First-principles data

At the hybrid DFT (HSE06) level, Cu3N in Pm-3m (+3% uniaxial strain along [111]) (remark: without LO-TO splitting) shows a top zone-centre optical mode of 665 1/cm. When Cu3N (cubic anti-ReO3, Pm-3m) is measured, the highest zone-centre phonon is 629.1 cm⁻¹ (film, FTIR reflectivity and transmissivity).